Compound	Symmetry	Case	Method	Remark	Volume [A^3/atom]	observed
Cd2HgZnTe4	Cm	-	Stillinger-Weber (force field)	-	32.4	-
Hf₄NbN₄	I4/m, tetragonal	-	PBEsol	-	12.4	-
Au₂In₃Sn₂	I4mm, tetragonal	-	SevenNet-0 (machine-learned potential)	-	24.5	-
VCr₂CoRh₄	I4/mmm, tetragonal	-	SevenNet-0 (machine-learned potential)	-	13.3	-
MgAu₂Ga	P6₃/mmc, hexagonal	+0.5% isotropic strain within the (11-20) plane	PBEsol	-	18.1	unstrained MgAu2Ga (P63/mmc): volume = 17.91 Å³/atom (297 K, diffraction)
Sr₄In₂Zn₆Sn₃Ge₅	Fmm2, orthorhombic	-0.75% isotropic strain within the (001) plane	r²SCAN	-	22.9	-
Bi-IV	Cmce	-3% uniaxial strain along [010]	HSE06	-	31.2	unstrained Bi (R-3m): volume = 35.39 Å³/atom (diffraction)
CaRhO₆Br	P312, trigonal	-	r²SCAN	-	12.4	-
Ca₃Nb₂TiO₉	P-3m1, trigonal	-	GAM	-	12.7	-
SbTe	Fm-3m, cubic	-	vdW-DF3-opt2	-	31.2	-
Cs₂Ag₂ZrSe₄	C222, orthorhombic	C222-type order, 100% pairs of dissimilar atoms	PET-MAD-S 1.6+D3(BJ) (machine-learned potential)	-	31.1	-
Cu₂AuGaSe₄	I-42m, tetragonal	-	PBEsol	-	22.0	-
Ni₂AuSn	F-43m, cubic	-	r²SCAN	-	14.8	-
Pd2AuCuSn4	P-3m1	-	PET-OMat-S (machine-learned potential)	-	21.0	-
MnRh₅Cu₂	I4/mmm, tetragonal	-	PBEsol	-	12.8	-
Sr₂Bi₂S₇	Imma, orthorhombic	-	GAM	-	28.2	-
CdIrSn2	Cmcm	-	r²SCAN	-	21.0	-
Xe	Fm-3m, cubic	P = 4 GPa	r²SCAN+rVV10	-	41.5	-
Sc₃CuZn₂CdSi₂	Amm2, orthorhombic	-	PBEsol	-	16.6	-
Co₄P₄Se₃S	R3, rhombohedral	+2% isotropic strain within the (11-20) plane	PBEsol	-	14.2	-
MoPt3	R-3m	-	HISS	-	15.0	-
TaMnPt₆	P4/mmm, tetragonal	-	PBEsol	-	15.0	-
Co₄Ag₃	R-3m, rhombohedral	-	SevenNet-l3i5 (machine-learned potential)	-	14.0	-
AlMn	P4/mmm	-1.2% biaxial strain in the (001) plane	PBEsol	not the ground state	12.3	-
MoP	P6₃/mmc, hexagonal	+2% isotropic strain within the (0001) plane	PET-OMat-S (machine-learned potential)	-	14.9	unstrained MoP (P-6m2): volume = 14.35 Å³/atom (diffraction)
B₅P₂AsSb₂	R3m, rhombohedral	R3m-type order, 25% pairs of dissimilar atoms	PET-OMAD-S (machine-learned potential)	-	14.4	-
Hf2VGe2	P4/mbm	-	r²SCAN	-	17.2	-
Al₂Te₂S₃	C2/m, monoclinic	-	rev-vdW-DF2	-	25.8	-
YNi₂B₂	Fddd, orthorhombic	-	BEEF-vdW	-	12.5	-
LaCe₂Fe₃Ge₉	Fmm2, orthorhombic	+0.5% isotropic strain within the (001) plane	PET-OMat-S (machine-learned potential)	-	18.7	-
MgMoSe4	P2/c	-	r²SCAN	-	23.6	-
SrNb₂O₆	P-31m, trigonal	-	vdW-DF-cx	-	14.4	SrNb2O6 (P21/c): volume = 13.18 Å³/atom (diffraction)